First-principles data

GGA-PBEsol gives cubic Zr6NiZn [Pm-3, #200] (-1.6% uniaxial strain along [111]) an atomic volume of 19 A^3/atom. GGA-PBEsol gives Ca2MgPdCu [Imm2] an enthalpy of formation of -0.4 eV/atom. rev-vdW-DF2 gives W2SSeTe2 [P3m1] (-1.5% biaxial strain in the (0001) plane) a lowest zone-centre optic mode frequency (negative when imaginary) of 23.05 1/cm. AM05 gives TaNb3P4 [Pm] (+0.5% uniaxial strain along [001]) a DOS near EF (about ±0.2 eV) of 0.711 states/eV per atom. GGA-PBE predicts that trigonal GeSi3 [P3m1, #156] (+0.8% uniaxial strain along [0001]) has a strain energy per atom of 0.771 meV per atom and an axial stress under uniaxial loading (tensile positive) of 1.446 GPa. r²SCAN gives 2H-SiC [P63mc] (remark: doubtful: it includes the strain energy of another functional's geometry) an enthalpy of formation of -0.4 eV/atom. As measured, SiC (3C, F-43m) has a formation enthalpy of -62.7 kJ/mol (298 K). GGA-PBE predicts that VAg4Cd [Cmc21] has an enthalpy of formation of 0.3 eV/atom. PET-OMat-S (machine-learned potential) predicts that Ti2GaAl [Cmmm] (remark: without LO-TO splitting) has a top zone-centre optical mode of 321 1/cm. PET-OMAD-S (machine-learned potential) gives Sn4Ge7Si [P3m1] a B0 of 54 GPa. r²SCAN gives cubic RuTiAl2 [Fm-3m, #225] (on the lattice of RuNiAl2) a calculated bandgap of 0.0 eV. revPBE predicts that hexagonal Li2AgP [P63/mmc, #194] (at 4.5 GPa) has a DOS near EF (about ±0.2 eV) of 0.068 states/eV per atom. PET-OMat-S (machine-learned potential) gives monoclinic ZrTi3Si2Ge2 [Pm, #6] a lowest zone-centre optic mode frequency (negative when imaginary) of 123.8 1/cm. r²SCAN gives tetragonal MnCr2O4 [I41md, #109] (remark: doubtful) an electron band mass of 1.00 m_0. AM05 predicts that tetragonal Cu3VO4 [I-42m, #121] (at 4 GPa) has a calculated bandgap of 0.4 eV. In the lab, Cu3VO4 (I-42m) shows an optical gap of 1.17 eV (roughly, at an unstated temperature, by diffuse reflectance, on a powder). GGA-PBEsol predicts that rhombohedral CdHgS2 [R3m, #160] has an atomic volume of 25 A^3/atom. MACE-MPA-0 (machine-learned potential) gives tetragonal TaSnC2 [P-4m2, #115] an enthalpy of formation of 0.4 eV/atom. vdW-DF-C09 gives Nb3MoS8 [Pmm2] (+1% uniaxial strain along [001]) a strain energy per atom of 0.937 meV per atom and an axial stress under uniaxial loading (tensile positive) of 1.723 GPa. GGA-PBE predicts that monoclinic HfZrTi2N2 [P21, #4] has a minimum first-shell distance around Hf of 2.229 Å and a longest Hf–neighbour distance in the first coordination sphere of 2.236 Å. GGA-PBE predicts that hexagonal CrTaS4 [P-6m2, #187] has a DOS near EF (about ±0.2 eV) of 0.411 states/eV per atom. PET-OMat-S (machine-learned potential) gives tetragonal MnIrGa2 [P4/mmm, #123] (-0.5% uniaxial strain along [100]) an atomic volume of 14 A^3/atom. LAK gives double perovskite Ba2InTaO6 an atomic volume of 15 A^3/atom. r²SCAN gives Zr3Ti3C2N4 [Cm] a minimum first-shell distance around C of 2.155 Å and a longest C–neighbour distance in the first coordination sphere of 2.302 Å. r²SCAN+rVV10 predicts that PtPdSe4 [P21/c] (remark: doubtful: the gap is so narrow that the bands may be crossed or inverted) has a calculated bandgap of 0.1 eV. DFT-LDA gives epsilon-InSe a lowest zone-centre optic mode frequency (negative when imaginary) of 18.04 1/cm.